Computed values

monoclinic Hf3ZrTi2N6 (#12) by optB88-vdW -> cell volume per atom 11.1 Å³/atom
orthorhombic Pt3Cu (#47), -2.4% axial strain in the [001] direction by PBE (remark: doubtful) -> average lateral strain 0.861 %
LiNbO3-type MgTiO3 (#161) by PBEsol+U -> cell volume per atom 10.2 Å³/atom [measured: MgTiO3 (R-3): volume 10.26 Å³/atom (diffraction)]
orthorhombic Mg2SnSiN4 (#40) by LDA -> effective mass of electrons 0.23 m₀
Mg2Sb3AsO12 (Cmm2) by MACE-MPA-0 (machine-learned potential) -> formation energy -1.86 eV atom⁻¹
InAl2AsSb2 (Cm) by r2SCAN -> lattice parameter a 14.38 Å, cell length b 4.330 Å, lattice constant c 6.132 Å, theoretical density 4.675 g cm⁻³, average nearest-neighbor distance 2.575 Å, conventional unit cell angle β 114.9 deg
tetragonal Li2LuCl5 (#87) by SevenNet-l3i5 (machine-learned potential) -> cell volume per atom 24.2 Å³/atom
tetragonal BaCaTi2O6 (#123), under biaxial strain of +1.5% in the (001) plane by PET-MAD-S 1.6+D3(BJ) (machine-learned potential) -> cell volume per atom 12.2 Å³/atom
Ta2NiS5 (Cmcm), -0.5% biaxial strain in the (010) plane by PBE+D3(BJ) -> E(ε) − E(0) 0.541 meV/atom, mean biaxial stress (tension positive) -0.907 GPa
tetragonal TiTaO4 (#113), biaxially strained by -2.25% in the (001) plane, cell otherwise fixed by AM05 -> DOS within ~0.4 eV of E_F 0.546 states/eV per atom, spin polarization near the Fermi level 32.58 %, maximum local spin moment 0.515 Bohr magnetons, E(ε) − E(0) 19.85 meV/atom, mean biaxial stress (tension positive) -12.74 GPa
Mn10Ge3Si3 (P-62m) by PBE -> magnetic moment per atom 1.56 μ_B/atom
cubic Cs2AgBiF6 (#225) by PBE -> hole effective mass (harmonic mean over directions) 0.754 m₀
LaYLu2O6 (P4/mmm), at 1.5 GPa by PBE0@PBE -> calculated band-gap energy 4.81 eV
Ca8VGe2O14 (C2) by PBE+U -> maximum local spin moment 0.960 Bohr magnetons
WMoN2 (P3m1), +1.5% biaxial strain in the (10-10) plane by PBE -> calculated band-gap energy 0.00 eV
orthorhombic SnTiO2Se (#25) by PBEsol -> formation energy -1.66 eV atom⁻¹
InBCO, sheet by HSE06 (remark: doubtful) -> conduction band minimum below the vacuum level 6.24 eV
hexagonal SbVSe4 (#187) by LDA -> DOS within ~0.2 eV of E_F 0.502 states/eV per atom, spin polarization near the Fermi level -27.34 %, maximum local spin moment 0.850 Bohr magnetons
trigonal SnSi5Ge6 (#156), under biaxial strain of +3% in the (0001) plane by PBE0 (remark: doubtful: the step to a band edge, which was taken from another method's bands, may not hold here) -> calculated band-gap energy 0.00 eV
orthorhombic HfZrNb2O8 (#25), under biaxial strain of +2.25% in the (001) plane by PBEsol (remark: doubtful: the average over energy may be far from the value at the Fermi level itself, and can even change the other way) -> DOS within ~0.4 eV of E_F 0.500 states/eV per atom
trigonal InVC2 (#156) by PBE -> cell volume per atom 14.0 Å³/atom
triclinic Na2CrI6O18 (#2) by PBE+U -> maximum local spin moment 2.130 Bohr magnetons
cubic Ag2LiScF6 (#225), 6 GPa by PBE -> Poisson's ratio (Hill) 0.349, longitudinal wave speed c_L in a polycrystal 4.893 km s⁻¹, transverse acoustic velocity v_T in polycrystalline form 2.353 km s⁻¹, Debye temperature (elastic) 343.6 K
rhombohedral MnRuO3 (#161) by PBE -> magnetic moment per atom 0.60 μ_B/atom
tetragonal HfAlC2 (#123) by PBE -> theoretical density 8.259 g cm⁻³, average nearest-neighbor distance 2.240 Å, lattice parameter a 3.209 Å, lattice constant c 4.480 Å, average nearest-neighbor distance at the 6-coordinate Al site 2.260 Å
trigonal ordered W0.25Mo0.75N (#164) by PBE -> DOS within ~0.4 eV of E_F 0.376 states/eV per atom
tetragonal ZrCd2 (#139), under biaxial strain of -1.5% in the (001) plane by PBEsol -> out-of-plane strain ε_⊥ for the (001) orientation 1.949 %
Y2NBr3 (Ibam), at 3 GPa by PBEsol -> cell volume per atom 22.4 Å³/atom
AlBNAs (Cm), on the lattice of AlBNP by r²SCAN+rVV10 -> DOS within ~0.2 eV of E_F 0.103 states/eV per atom
FeCoSeTe (Pmm2), -2.25% biaxial strain in the (001) plane, other dimensions held by rev-vdW-DF2 -> DOS within ~0.2 eV of E_F 0.645 states/eV per atom, mean Fermi velocity ⟨v_F⟩ 2.898 10⁵ m/s, E(ε) − E(0) 10.87 meV/atom, mean biaxial stress (tension positive) -3.899 GPa
ScAl3N4 (Cm) by PBE (remark: doubtful: it includes the strain energy of another functional's geometry) -> formation energy -1.34 eV atom⁻¹
trigonal Bi6Te5Se (#156), under biaxial strain of -1% in the (0001) plane by GFN1-xTB (tight binding) -> cell volume per atom 29.9 Å³/atom